Computed values

| crystal | symmetry | system | method | volume [Å3/atom] | measured |
|---|---|---|---|---|---|
| LiCuP | P4/nmm | - | r2SCAN | 14 | - |
| Ag$_{3}$AsS$_{4}$ | Pmn2$_{1}$ | - | r²SCANh | 23 | volume 22.33 Å³/atom (diffraction) |
| pyrochlore Ir$_{2}$Ca$_{2}$O$_{7}$ | - | - | r2SCAN | 12 | - |
| TiPb$_{7}$Li$_{8}$K$_{8}$F$_{48}$ | P312 | - | PBE0 | 17 | - |
| HfZr3Mo8O32 | C2 | - | r²SCANh | 13 | - |
| Pd$_{5}$Ta | Cmmm | - | r2SCAN | 15 | - |
| Ga2Te3 | Cc | - | r2SCAN | 32 | - |
| Ag$_{5}$PtLa$_{6}$ | Cmmm | - | r2SCAN | 27 | - |
| HfSnO4 | Cmmm | - | r²SCAN+rVV10 | 12 | - |
| AlGa$_{23}$Zn$_{24}$O$_{24}$N$_{24}$ | Cm | - | r2SCAN | 12 | - |
| YBe3As3 | R-3 | - | r²SCAN+rVV10 | 18 | - |
| ZrCdF$_{6}$ | R$\bar{3}$ | nonmagnetic calculation | r²SCAN+rVV10 | 15 | - |